Simulation summary

As measured, DyAgSb2 (P4/nmm) has a = 4.274, c = 10.44 Å (polycrystal, quoted from Sologub et al.).
Task: estimate the GGA-PBEsol result for DyAgSb2 (P4/nmm).
Answer: cell parameter a 4.305 Å, c lattice constant 10.12 Å, density 9.101 g/cc, mean NN distance 2.969 Å and separation of the closest pair of atoms 2.846 Å

Task: estimate the r²SCAN result for Al substituting for Ga in Y2Ir3Ga (R-3m) (1 in 4).
Answer: cell parameter a 5.551 Å, c lattice constant 12.04 Å, average distance from the dopant site to its 6 nearest neighbors 2.552 Å and volumetric strain based on volume per atom -0.020 %

Q: What does r²SCAN give for a Cu_{Zn} center (site 1 of 2) in CaZn2TeO6 (R3) (on 1 of 8 sublattice sites)?
A: The cell parameter a is 5.306 Å, the c lattice constant is 14.43 Å, the average distance from the dopant site to its 3 nearest neighbors is 2.000 Å and the volumetric strain based on volume per atom is -0.058 %.

Q: What does r²SCAN give for CoCu (P3m1)?
A: The cell parameter a is 2.497 Å and the c lattice constant is 16.46 Å.